DFT results

| Compound | Symmetry | Case | Functional | Result | lab value |
|---|---|---|---|---|---|
| RuIr3 | R-3m, No. 166 | - | r²SCAN | bulk modulus 370 GPa | Ir0.75Ru0.25 (alloy, Fm-3m): bulk modulus 332 GPa (X-ray diffraction in a diamond anvil cell) |
| Pd3Cu2Au4Sn | R-3m, No. 166 | (10-11) facet | r²SCAN+rVV10 | work function 4.74 eV | - |
| Hf5W3O19 | P-1 | - | r²SCAN | formation energy -3.10 eV/atom | - |
| Pt6SnBi | I4mm, No. 107 | - | r²SCAN | shear modulus 38 GPa; Young's modulus 105 GPa | - |
| Ge3SiO8 | I-42m | - | r²SCAN | density 4.50 g/cm³; energy above competing phases 211 meV/atom; cohesive energy 5.16 eV/atom | - |
| NiCrO4 | R-3, No. 148 | - | r²SCAN+U+rVV10 | bulk modulus 52 GPa | - |
| SbAs7S6 | Pm, No. 6 | - | r²SCAN+rVV10 | volume 27.3 Å³/atom | - |
| Li2Mg3SnP4 | P-3m1, No. 164 | - | r²SCAN | density 2.69 g/cm³; energy above competing phases 89 meV/atom; cohesive energy 3.13 eV/atom | - |
| FeCoNiGa | F-43m, No. 216 | (111) facet | r²SCAN | surface energy 2.34 J/m2 | - |
| Tl4TiO4 | P4_2/n, No. 86 | - | r²SCAN+rVV10 | bulk modulus 22 GPa | - |
| Ni20GaSn2B6 | Fm-3m, No. 225 | - | r²SCAN | calculated band gap 0.00 eV | - |
| KMgAs | P4/nmm, No. 129 | - | r²SCAN | electronic permittivity by r2SCAN 5.85 | - |
| AuIn2 | Fm-3m, No. 225 | - | GGA-PBEsol | bulk modulus 68 GPa | - |
| Ca3TeO6 | R-3, No. 148 | - | r²SCAN, for its lowest face | surface energy 1.17 J/m²; ionisation energy of the face 4.81 eV | - |
| MnFe6Si | Cmmm, No. 65 | - | r²SCAN | net magnetic moment 1.24 μB/atom | - |
| Al3SbP2 | Cmc2_1, No. 36 | - | r²SCAN+rVV10 | energy of the cheapest swap of two unlike atoms 3.47 eV | - |
| Ba4La8Zn3FeO20 | P-42m, No. 111 | neutral V_Zn center | r²SCAN+U | change of the net moment by a vacancy 2 μB | - |
| Hg2CdSe2S | Cmc2_1, No. 36 | - | HSE | calculated least direct gap 0.62 eV | - |
| Ni3In2Ge | P6/mmm | - | r²SCAN | bulk modulus 126 GPa | - |
| Ni16GaSi31 | R3m | - | r²SCAN | volume 13.0 Å³/atom | - |
| Ni3Cu2Al5 | R-3m, No. 166 | - | r²SCAN | formation energy -0.51 eV/atom | - |
| Mo7C6 | Imm2, No. 44 | - | GGA-PBEsol | volume 10.6 Å³/atom | - |
| CsCu5O3 | P-3m1, No. 164 | - | r²SCAN+U+rVV10 | volume 16.5 Å³/atom | - |
| GeOF2 | Pnma, No. 62 | - | r²SCAN+rVV10 | calculated band gap 3.97 eV | - |